We ran GFN1-xTB (tight binding) on rutile TiO2 (P42/mnm) (+0.75% uniaxial strain along [001]) and found that its V/N is 9.3 Å³/atom. As measured, unstrained TiO2 (P42/mnm) has a volume of 10.41 Å³/atom (diffraction).
When rock-salt scandium monosulphide (Fm-3m) is calculated with r2SCAN, the V/N is 17.7 Å³/atom. In the lab, it shows a volume of 17.23 Å³/atom (diffraction).
When CdSn3O4 (P4mm) (on the lattice of CuSn3O4) is calculated with optB88-vdW, the theoretical smallest valence-to-conduction band gap at the same k-point is 1.177 eV.
When Al2CuAg2 (Immm) is calculated with EAM (force field) (remark: doubtful: it relaxed to a cell whose proportions differ from the given one's by over 8%), the V/N is 15.9 Å³/atom.
When tungsten mononitride (P63/mmc) is calculated with PBEsol, the a is 2.831 Å, the cell parameter along the c axis is 11.49 Å, the crystallographic density Dx is 16.47 g/cc, the nearest-neighbor distance averaged over all atoms is 2.158 Å, the minimum first-shell distance around W is 2.140 Å and the longest W–neighbour distance in the first coordination sphere is 2.214 Å. When WN (phase not stated) is measured, the density is 15940 kg/m³.
When NbGaSr2O6 (Fm-3m) is calculated with HSE06, the theoretical band gap is 4.91 eV. As measured, NbGaSr2O6 (I4/m) has a band gap of 3.8 eV (powder, diffuse reflectance).
We ran PBE on TiSiC2 (P3m1) (P3m1 order with 38% unlike pairs) (remark: doubtful: it includes the strain energy of another functional's geometry) and found that its ΔHf is -0.14 eV per atom.
We ran PBE on L10 CuAu (P4/mmm) and found that its density of states within about 0.2 eV of the Fermi energy is 0.290 states/eV per atom.
When Al4Ni2CoRu (R-3m) (+1.6% biaxial strain in the (0001) plane, other dimensions held) is calculated with revPBE, the theoretical band gap is 0.00 eV.
When VGeSi (Fdd2) is calculated with PBEsol, the density of states within about 0.2 eV of the Fermi energy is 0.604 states/eV per atom.
When NbTaO5 (Pmn21) is calculated with PBE, the V/N is 14.2 Å³/atom.
When FeSr2TeO6 (Fm-3m) is calculated with PET-OMat-S (machine-learned potential), the V/N is 13.2 Å³/atom.
We ran PBE on Sn3Ge5 (P-43m) and found that its electronic DOS g(EF) is 0.048 states/eV per atom.
We ran PBE on Ge7Si3 (R3m) (+0.8% biaxial strain in the (10-10) plane) and found that its ε⊥ (normal to the (10-10) plane) is -0.357 %.
When YIn2GaO6 (R3) is calculated with PBE, the crystallographic density Dx is 6.354 g/cc, the nearest-neighbor distance averaged over all atoms is 2.084 Å, the a is 5.492 Å, the cell parameter along the c axis is 14.53 Å and the mean Y-site bond distance (CN = 6) is 2.294 Å.
When Al3Ga4As7 (R3m) is calculated with PET-OMat-S (machine-learned potential), the ΔHf is -0.40 eV per atom.